Task: estimate the WC result for GaAl<sub>2</sub>N<sub>2</sub>P (P2<sub>1</sub>) (lattice parameters set to GaAl<sub>2</sub>N<sub>2</sub>As values) (remark: doubtful).
Answer: direction-averaged hole mass m<sub>h</sub> (harmonic mean) 0.439 m0

Q: What does PBEsol give for GeWO5 (Pmm2) (remark: doubtful: the gap is so narrow that the bands may be inverted)?
A: The m<sub>e</sub>* is 0.25 m0.

Q: What does MACE-MPA-0 (machine-learned potential) give for BaSrHfPbO<sub>6</sub> (Pmm2) (remark: without LO-TO splitting)?
A: The highest phonon wavenumber at q = 0 (without LO–TO splitting) is 702 cm⁻¹.

Q: What does vdW-DF-C09 give for BaSrOSe (P4/mmm) (at a pressure of 6 GPa)?
A: The calculated E<sub>g</sub>^dir is 1.630 eV.

Q: What does PET-OMat-S (machine-learned potential) give for ordered Hf<sub>0.5</sub>Ti<sub>0.5</sub>Si<sub>2</sub> (F222)?
A: The formation energy per atom is -0.5 eV atom⁻¹.

Task: estimate the r²SCAN result for CoZnSi<sub>2</sub>As<sub>2</sub> (R3m) (remark: doubtful: it includes the strain energy of another functional's geometry).
Answer: formation energy per atom 0.2 eV atom⁻¹

Q: What does HSE06@PBE give for In<sub>2</sub>PI (P-6m2)?
A: The calculated E<sub>g</sub>^dir is 0.817 eV.

When FePt3 (Pm-3m) is measured, the formation enthalpy is -82.6 kJ/mol (give or take 0.024).
Task: estimate the PBEsol result for FePt<sub>3</sub> (P4/mmm).
Answer: formation energy per atom -0.2 eV atom⁻¹